{"formula": "Al4SbP3", "sg": "P21", "xc": "MS1", "average volume per atom [A^3/atom]": 20.7}
{"formula": "InAl3Sb2As2", "sg": "Cm", "xc": "MACE-MPA-0 (machine-learned potential)", "B0 [GPa]": 53}
{"formula": "NaLi2AcP2", "sg": "P-3m1", "case": "-4.5% biaxial strain in the (0001) plane", "xc": "DFT (r2SCAN)", "average volume per atom [A^3/atom]": 19.0}
{"formula": "ZnScSe2", "sg": "R-3m", "xc": "hybrid DFT (HSE06)", "formation energy from the elements [eV per atom]": -1.14}
{"formula": "coesite (silica)", "case": "+2.4% biaxial strain in the (100) plane, other dimensions held", "xc": "DFT (r2SCAN)", "static k value": 5.0, "expt.": "unstrained SiO2 (amorphous, vitreous silica): static permittivity 3.8 (293 K)"}
{"formula": "Zn3Te2Cl2", "sg": "I213", "xc": "PBEsol+D3", "Voigt–Reuss–Hill shear modulus [GPa]": 13.56, "E_VRH [GPa]": 36.31, "C11 [GPa]": 58.64, "C12 [GPa]": 27.09, "C44 [GPa]": 12.25}
{"formula": "InGaAsBi", "sg": "P-4m2", "xc": "DFT (r2SCAN)", "remark": "without LO-TO splitting", "maximum zone-center phonon frequency (no LO-TO splitting) [cm^-1]": 227}
{"formula": "Ag7Cu", "sg": "Fm-3m", "xc": "DFT (PBEsol)", "B0 [GPa]": 123}
{"formula": "Rh2AgSn", "sg": "Fm-3m", "xc": "PET-MAD-S 1.6 (machine-learned potential)", "longitudinal acoustic velocity (polycrystalline average) [km/s]": 4.130, "transverse sound velocity vt of the polycrystalline aggregate [km/s]": 1.844, "Debye temperature from elastic constants [K]": 245.6}
{"formula": "GeSi9", "sg": "R3m", "xc": "DFT (LDA)", "remark": "doubtful: it includes the strain energy of another functional's geometry", "formation energy from the elements [eV per atom]": 0.01}
{"formula": "Cu2SnGeO6", "sg": "Pmm2", "xc": "HSE06+D3(BJ)", "remark": "not the ground state", "average volume per atom [A^3/atom]": 11.9}
{"formula": "TaPt", "sg": "Amm2", "xc": "MACE-MPA-0 (machine-learned potential)", "Voigt–Reuss–Hill shear modulus [GPa]": 75.13, "E_VRH [GPa]": 204.5, "Hill-averaged Poisson ratio": 0.361, "longitudinal acoustic velocity (polycrystalline average) [km/s]": 4.296, "transverse sound velocity vt of the polycrystalline aggregate [km/s]": 2.003, "Debye temperature from elastic constants [K]": 262.8}
{"formula": "Ti2Bi", "sg": "I4/mmm", "case": "+2% biaxial strain in the (100) plane", "xc": "DFT (r2SCAN)", "cell length c [angstrom]": 14.55, "D_calc [g/cc]": 8.154, "⟨dNN⟩ [angstrom]": 2.922, "smallest first-neighbour distance of bismuth [angstrom]": 2.923, "maximum first-shell bond length around bismuth [angstrom]": 3.006, "lattice strain perpendicular to the (100) planes [%]": -2.796}
{"formula": "Mn2CoAl", "sg": "F-43m", "case": "+4.5% shear strain between [110] and [001]", "xc": "DFT (r2SCAN)", "remark": "without LO-TO splitting", "maximum zone-center phonon frequency (no LO-TO splitting) [cm^-1]": 361}
{"formula": "Ti2Pd", "sg": "Fmmm", "xc": "DFT (r2SCAN)", "average volume per atom [A^3/atom]": 15.9, "expt.": "Ti2Pd (I4/mmm): volume 16.00 Å³/atom (diffraction)"}
{"formula": "Mn3Co4Ru2Bi3", "sg": "Imm2", "xc": "HSE12s", "remark": "doubtful", "average volume per atom [A^3/atom]": 16.8}
{"formula": "Ta2Nb2Pt", "sg": "Cm", "case": "+3.6% uniaxial strain along [010]", "xc": "SevenNet-l3i5 (machine-learned potential)", "lowest optical phonon frequency at Γ (imaginary shown as negative) [cm^-1]": 85.16}
{"formula": "Sn3Si2C3", "sg": "Fmm2", "case": "on the lattice of Ge3Si2C3", "xc": "hybrid DFT (HSE06)", "DOS within ~0.2 eV of EF [states/eV per atom]": 0.037}
{"formula": "vanadium disulfide (VS2)", "sg": "Pa-3", "case": "on the lattice of MnS2", "xc": "DFT (r2SCAN)", "highest spin moment of any atom [Bohr magnetons]": 2.265}
{"formula": "Cu2SnCl6", "sg": "R3", "xc": "HSE06+D3(BJ)", "effective mass of electrons [mₑ]": 0.56}
{"formula": "pyrite-type zinc peroxide", "case": "+1% biaxial strain in the (001) plane", "xc": "AM05", "E(ε) − E(0) [meV per atom]": 1.577, "average in-plane stress (tensile positive) [GPa]": 2.448}
{"formula": "chalcopyrite-type zinc silicon phosphide", "case": "-1% uniaxial strain along [110]", "xc": "DFT (r2SCAN)", "computed bandgap [eV]": 1.61, "expt.": "unstrained ZnSiP2 (I-42d): band gap 2.14 eV (124 K, pseudodirect or indirect, weak, E perpendicular to c, possibly defect-related, absorption)"}
{"formula": "AlB2N3", "sg": "P3m1", "case": "at 10 GPa", "xc": "MN12-SX", "computed minimum direct energy gap [eV]": 5.905}
{"formula": "KRbGa2F6", "sg": "P1", "xc": "PBEsol+D3(BJ)", "effective mass of electrons [mₑ]": 0.97}